According to HSE06, orthorhombic perovskite neodymium scandate (remark: 4f levels left out) has a calculated lowest direct bandgap of 6.15 eV. When NdScO3 (Pnma) is measured, the band gap is 5.52 eV (film, ellipsometry). At the HSE06 level, GaSe2 [No. 2] shows a calculated lowest direct bandgap of 1.57 eV and a calculated electronic band gap Eg with SOC included of 1.51 eV. At the HSE06 level, La2CoO5 [P1] shows a calculated lowest direct bandgap of 1.71 eV. At the HSE06 level, CoTaS4 [No. 31] shows a calculated lowest direct bandgap of 0.46 eV, a calculated electronic band gap Eg with SOC included of 0.41 eV and a calculated lowest direct energy gap with spin–orbit effects of 0.46 eV. According to HSE06, Rb3GdSb2O6 [No. 164] has a calculated lowest direct bandgap of 4.11 eV and a calculated electronic band gap Eg with SOC included of 3.77 eV. According to HSE06, CsMoO2(NO3)3 [No. 5] has a calculated lowest direct bandgap of 4.42 eV and a calculated electronic band gap Eg with SOC included of 4.41 eV. According to r2SCAN+U, Na4MnO4 [No. 2] has a calculated lowest direct bandgap of 1.15 eV. At the HSE06 level, C13H14CdCl2N2 [No. 13] shows a calculated lowest direct bandgap of 4.19 eV and a calculated electronic band gap Eg with SOC included of 3.83 eV. At the r2SCAN+U level, MgCoP2O7 (magnesium cobalt pyrophosphate) [No. 5] shows a calculated lowest direct bandgap of 3.89 eV. At the r2SCAN+rVV10 level, MgHTe [No. 12] shows a calculated lowest direct bandgap of 3.45 eV and a calculated electronic band gap Eg with SOC included of 3.03 eV. At the HSE06 level, BaCu4S3 [Cmcm] shows a calculated lowest direct bandgap of 1.19 eV and a calculated electronic band gap Eg with SOC included of 0.88 eV. According to HSE06, Sr4SeS3 [No. 221] has a calculated lowest direct bandgap of 3.33 eV and a calculated electronic band gap Eg with SOC included of 3.27 eV. According to HSE06, KErMgCl6 [No. 163] (remark: 4f levels left out) has a calculated lowest direct bandgap of 6.93 eV. At the HSE06 level, BaZrSe2S [No. 123] shows a calculated lowest direct bandgap of 1.23 eV, a calculated electronic band gap Eg with SOC included of 0.72 eV and a calculated lowest direct energy gap with spin–orbit effects of 1.07 eV. At the HSE06 level, SrCaHfSnO6 [No. 216] shows a calculated lowest direct bandgap of 5.51 eV, a calculated electronic band gap Eg with SOC included of 5.51 eV and a calculated lowest direct energy gap with spin–orbit effects of 5.51 eV. At the HSE06 level, Rb4Cu2SbP [No. 38] shows a calculated lowest direct bandgap of 1.78 eV, a calculated electronic band gap Eg with SOC included of 1.76 eV and a calculated lowest direct energy gap with spin–orbit effects of 1.77 eV. According to HSE06, β-cadmium orthotellurate has a calculated lowest direct bandgap of 2.48 eV, a calculated electronic band gap Eg with SOC included of 2.44 eV and a calculated lowest direct energy gap with spin–orbit effects of 2.47 eV. According to r2SCAN+U, Li5Cr2V3O10 [P-1] has a calculated lowest direct bandgap of 1.29 eV. At the HSE06 level, PtSnSe4 [P2/m] shows a calculated lowest direct bandgap of 1.20 eV, a calculated electronic band gap Eg with SOC included of 0.87 eV and a calculated lowest direct energy gap with spin–orbit effects of 1.17 eV. At the HSE06 level, ZnF2 (zinc fluoride) [No. 64] shows a calculated lowest direct bandgap of 6.53 eV and a calculated electronic band gap Eg with SOC included of 6.52 eV. In the lab, ZnF2 (P42/mnm) shows a band gap of 7.0 eV. According to HSE06, RhAsTe [No. 29] has a calculated lowest direct bandgap of 1.37 eV, a calculated electronic band gap Eg with SOC included of 0.87 eV and a calculated lowest direct energy gap with spin–orbit effects of 1.27 eV. At the HSE06 level, Na3Li3MnBr8 [R-3m] shows a calculated lowest direct bandgap of 4.98 eV. According to HSE06, Rb2NaTiCl6 [No. 12] has a calculated lowest direct bandgap of 2.84 eV. According to HSE06, Cs3GaO3 [No. 12] has a calculated lowest direct bandgap of 4.26 eV and a calculated electronic band gap Eg with SOC included of 4.26 eV. According to HSE06, WOI3 [P42/mnm] has a calculated lowest direct bandgap of 1.12 eV. At the HSE06 level, Tl2VF4 [No. 139] shows a calculated lowest direct bandgap of 1.65 eV and a calculated electronic band gap Eg with SOC included of 1.43 eV. At the HSE06 level, Nb2Ni3Se8 [No. 55] shows a calculated lowest direct bandgap of 0.85 eV and a calculated electronic band gap Eg with SOC included of 0.63 eV. At the HSE06 level, K3TlBe2F8 [No. 164] shows a calculated lowest direct bandgap of 5.81 eV, a calculated electronic band gap Eg with SOC included of 5.60 eV and a calculated lowest direct energy gap with spin–orbit effects of 5.62 eV. According to HSE06, NH4Mg(HSO4)(SO4)·2H2O [P-1] has a calculated lowest direct bandgap of 7.50 eV and a calculated electronic band gap Eg with SOC included of 7.46 eV. According to HSE06, PdBr2 (palladium(II) bromide) [No. 15] has a calculated lowest direct bandgap of 2.32 eV and a calculated electronic band gap Eg with SOC included of 1.84 eV. According to HSE06, beta-RbCuC2 has a calculated lowest direct bandgap of 3.11 eV and a calculated electronic band gap Eg with SOC included of 2.93 eV. At the HSE06 level, KNaZnO2 [No. 15] shows a calculated lowest direct bandgap of 3.45 eV and a calculated electronic band gap Eg with SOC included of 3.45 eV.